Simulation summary

When B4 Hf3 (Immm) (P = 10 GPa) is calculated with r2SCAN, the lattice constant a is 3.139 angstrom, the unit-cell parameter b is 3.445 angstrom, the lattice constant c is 14.40 angstrom, the density ρ is 12.34 g cm⁻³, the avg. NN distance rNN is 2.098 angstrom and the minimum distance from Hf to its nearest neighbors is 2.449 angstrom.

We ran PBEsol on NaUO4 (R-3m) (+1.2% biaxial strain in the (0001) plane) and found that its min. optical phonon freq. at Γ (imag. as negative) is 115.4 cm^-1.

When P2 Pd1 Pt1 Tm2 (P-4m2) is calculated with PET-OMat-S (machine-learned potential), the atomic volume is 20.1 Å³ per atom.

We ran r2SCAN+D3(BJ) on C18Br2F10N2S2 (P21/c) (at 4 GPa) and found that its calculated minimum direct band gap is 1.904 eV.

We ran HSE06 on Pb3 Pd1 Sr1 (I4mm) and found that its bulk modulus is 51 GPa.

When Co3Fe (Pmmn) is calculated with EAM (force field), the atomic volume is 11.2 Å³ per atom.

We ran r2SCAN on α-boron oxide (P3_121) (+1.5% strain applied along the [0001] axis) (remark: doubtful) and found that its harmonic mean of the directional hole effective masses is 3.446 m₀.

When As1 Na6 P1 S8 (Pm) (-1% strain applied along the [001] axis) is calculated with HSE06, the calculated minimum direct band gap is 3.478 eV.

When C2 K1 O2 Rb1 (Cmcm) (-3% strain applied along the [010] axis) is calculated with mBJ, the electron band mass is 0.73 m₀.

We ran PBEsol on N7 Nb4 Zr3 (R-3m) (P = 6 GPa) and found that its mean density of states in a window of roughly ±0.4 eV centred on EF is 0.395 states/eV per atom.

When molybdenum diphosphide (MoP2) (Cmc2_1) (P = 6 GPa) is calculated with HSE06, the calculated band gap is 0.00 eV. In the lab, MoP2 (orthorhombic Cmc21) at ambient pressure shows a band gap of 0 eV (metallic, no gap).

When LiTiPtGa (F-43m) is calculated with TM, the energy at which optical absorption first reaches 10 per micrometre is 1.633 eV, the reflectance (589 nm) is 65.75 %, the real refractive index (589 nm) is 5.128, the optical constant k at λ = 589 nm is 4.726, the real refractive index (193 nm) is 1.061 and the optical constant k at λ = 193 nm is 2.601.

When Ge2ZrSnO6 (Pm) is calculated with MS1, the atomic volume is 14.2 Å³ per atom.

We ran mBEEF on C3 V2 W2 (C2/m) (constrained to the V2Cr2C3 lattice) and found that its mean density of states in a window of roughly ±0.2 eV centred on EF is 0.499 states/eV per atom.

We ran PET-OMat-S (machine-learned potential) on Cr1 Pt5 (P4/mmm) (under biaxial strain of -0.5% in the (001) plane) and found that its atomic volume is 14.9 Å³ per atom.

We ran r2SCAN on Hf3 In2 (R-3m) (P = 2 GPa) and found that its atomic volume is 21.2 Å³ per atom.

When Cs4 Hg1 P2 (R-3m) is calculated with PET-OMAD-S (machine-learned potential), the bulk modulus is 15 GPa.

We ran r2SCAN on Ge1 Pd1 Pt1 Si1 (P4mm) and found that its Debye temperature from elastic constants is 325.1 K.

When Ba2SrIn2As4 (C2/m) (+2.4% biaxial strain in the (001) plane) is calculated with r2SCAN, the ΔE vs. the undeformed cell is 8.494 meV per atom and the direction-averaged in-plane stress σip (positive for tension) is 1.850 GPa.

When Cd1 Cu2 O4 Sn1 (Imm2) is calculated with PBEsol (remark: not the ground state), the mean density of states in a window of roughly ±0.2 eV centred on EF is 0.370 states/eV per atom, the spin polarization ratio near the Fermi energy is -16.31 % and the largest single-site spin moment (m_max) is 0.407 μB.

When ordered Mg0.5Zn0.5Se (Pmm2) is calculated with HSE06, the density ρ is 4.165 g cm⁻³ and the avg. NN distance rNN is 2.503 angstrom.

We ran PBEsol on As2 Mo2 P1 (Imm2) (Imm2-type order, 30% pairs of dissimilar atoms) and found that its mean density of states in a window of roughly ±0.4 eV centred on EF is 0.268 states/eV per atom.

We ran r2SCAN on Cu1 Ge1 P3 Si1 (Cm) (under biaxial strain of -2.25% in the (100) plane) and found that its d_max from Ge to its first coordination shell is 2.405 angstrom and its lattice strain perpendicular to the (100) planes is 1.405 %.

We ran HSEsol on Ag2 Li1 S4 Sb1 (I-42m) and found that its calculated minimum direct band gap is 1.643 eV and its harmonic mean of the directional hole effective masses is 0.504 m₀.

We ran r2SCAN on Ca2 In4 O9 Sr1 (R32) and found that its lattice constant a is 5.698 angstrom, its lattice constant c is 24.14 angstrom, its density ρ is 5.658 g cm⁻³ and its avg. NN distance rNN is 2.189 angstrom.

When Ga2 Hf2 Nb1 (P4/mbm) is calculated with LAK (remark: doubtful: it includes the strain energy of another functional's geometry), the formation energy per atom is -0.48 eV atom⁻¹.

We ran TM on Al1 V8 (Immm) and found that its atomic volume is 13.5 Å³ per atom.

When Cd1 Mg3 O7 Zn3 (R3m) is calculated with SCAN, the calculated minimum direct band gap is 0.958 eV.

We ran PET-OMAD-S (machine-learned potential) on Cd2 Mg1 S1 Se2 (P-3m1) and found that its bulk modulus is 68 GPa.

We ran evGW@r2SCAN on C4H4Cl2 (P-1) (P = 4.5 GPa) and found that its calculated minimum direct band gap is 4.894 eV.

We ran r2SCAN+D3(BJ)-ATM on Nb1 Pd5 Si1 (P4/mmm) and found that its atomic volume is 15.2 Å³ per atom.

When NaSn2As2 (R-3m) is calculated with revTPSS, the calculated band gap is 0.00 eV. In the lab, it shows a band gap of 0 eV (a metal, no gap).